Simulation summary

[r2SCAN+D3(BJ)] InGaP2 (Pmn21, orthorhombic), (1 0 0) surface plane, 10.0-Å-thick slab: electron affinity = 4.15 eV
[DFT (PBE)] LuInAsCl, neutral arsenic on the indium site in a sheet, 36-atom cell, chemical potentials of the pure elements (remark: doubtful: it includes the strain energy of another functional's geometry): formation enthalpy = 1.41 eV
[PBEsol+D3(BJ)] Al6PAs5 (P3m1, trigonal), neutral phosphorus on the arsenic site (site 4 of 5), 36-atom cell, chemical potentials of the pure elements (remark: doubtful: it includes the strain energy of another functional's geometry): formation enthalpy = -0.27 eV
[PBE0@PBE] AlN (F-43m): calculated minimum vertical band gap = 5.973 eV; vs experiment: AlN (F-43m): smallest direct gap = 5.93 eV (film, spectroscopic ellipsometry)
[DFT (LDA)] MgZnO2 (Ama2, orthorhombic), aluminum replacing zinc (site 1 of 2), 1 of 8 replaced: calculated largest energy gap near the Fermi level = 1.644 eV, calculated HOMO-LUMO gap = 0.000 eV; vs experiment: Mg0.5Zn0.5O (alloy): band gap = 4.5 eV (film)
[DFT (PBE)] Cu5Al (P2/m, monoclinic): V/N = 12.3 Å³/atom
[DFT (PBE)] FeB-type TiSi (Pnma), Ni substituting for Ti, 1 in 16: a = 6.512 Å, cell length b = 3.644 Å, c = 4.990 Å, avg. dopant–NN distance (7 neighbors) = 2.569 Å, change in average atomic volume = -0.730 %
[MACE-MPA-0 (machine-learned potential)] Al2InGaO6 (R3, rhombohedral): compression modulus = 192 GPa
[DFT (PBEsol)] GeSi3O8 (Immm, orthorhombic), iron replacing silicon (site 1 of 2), 1 of 9 replaced: total magnetization of the cell = 2 Bohr magnetons, maximum site-projected spin moment = 1.572 Bohr magnetons
[DFT (PBE)] VFe2Al (Immm), Zn substituting for Fe, under +2% of biaxial strain in the (110) plane, 6.25% Zn: calculated HOMO-LUMO gap = 0.000 eV
[vdW-DF] Ti3IrSi4 (Pm, monoclinic), germanium replacing silicon (site 2 of 4), 25% Ge-doped (remark: doubtful: the average over energy may be far from the value at the Fermi level itself, and can even change the other way): electronic DOS in a window of about ±0.4 eV centered on the Fermi energy = 0.550 states/eV per atom
[optB86b-vdW] 3R-niobium(IV) selenide, two-dimensional structure, layer number N = 1: E_vac − E_F = 5.67 eV; vs experiment: NbSe2 (P63/mmc): work function = 5.9 eV
[PET-OMat-S (machine-learned potential)] MgDy (Pm-3m): V/N = 27.0 Å³/atom; vs experiment: volume = 27.13 Å³/atom (diffraction)
[DFT (r2SCAN)] marcasite-type ruthenium diantimonide, (0 1 0) surface plane, 16.7-Å-thick slab: surface energy = 1.20 J/m²
[SevenNet-l3i5 (machine-learned potential)] ZrSi5N8 (I-4, tetragonal), neutral zirconium on the silicon site (site 2 of 2), 28-atom cell, chemical potentials of the pure elements: formation enthalpy = -1.76 eV
[DFT (r2SCAN)] LTO lanthanum copper oxide, neutral oxygen vacancy (5-fold site), 28-atom cell, chemical potentials of the pure elements (remark: doubtful: it includes the strain energy of another functional's geometry): formation enthalpy = 4.75 eV
[PET-MAD-S 1.6 (machine-learned potential)] Bi3SbSeTe5 (Cm, monoclinic) (remark: without LO-TO splitting): highest phonon wavenumber at q = 0 (without LO–TO splitting) = 164 1/cm
[DFT (PBE)] silicon(IV) selenide (Fdd2, orthorhombic): calculated VBM–CBM gap = 2.05 eV; vs experiment: SiSe2 (phase not stated): band gap = 2.4 eV
[PET-OMat-S (machine-learned potential)] Ta2O5 (Pmmn), (010) surface, 6.6 Å film: surface energy = 0.66 J/m²
[LAK] TiNbCo4 (F-43m, cubic): electronic DOS in a window of about ±0.4 eV centered on the Fermi energy = 1.260 states/eV per atom
[DFT (PBE)] Mg3ZnIn2 (P-62m, hexagonal), neutral indium vacancy, 36-atom cell, chemical potentials of the pure elements: formation enthalpy = 0.52 eV
[DFT (LDA)] InGaAlAs3 (Imm2, orthorhombic), (0 1 0) surface plane, 10.4-Å-thick slab (remark: doubtful: it includes the strain energy of another functional's geometry): surface energy = 0.78 J/m²
[DFT (PBE)] GaPO4 (I-4), (100) surface, 4.9 Å film: calculated minimum vertical band gap = 3.112 eV; vs experiment: bulk GaPO4 (P3121): band gap = 7.1 eV
[DFT (PBEsol)] InGaAl2N4 (Pm, monoclinic), mercury replacing gallium, 1 of 4 replaced: total magnetization of the cell = 0.918 Bohr magnetons, maximum site-projected spin moment = 0.139 Bohr magnetons